## rhombohedral BFO, transition: Néel
r²SCAN+U fit to orders results
mean-field T_N from exchange constants fitted to magnetic orderings: 785 K
Curie–Weiss temperature ΘCW from exchange parameters fitted to magnetic orderings: -913 K
magnon band width W_mag (fit to spin configurations): 82 meV
magnon velocity from energy mapping: 28.6 km/s
lab value: highest magnon energy 72.5 meV (at 5 K, by inelastic neutron scattering, on co-aligned single crystals)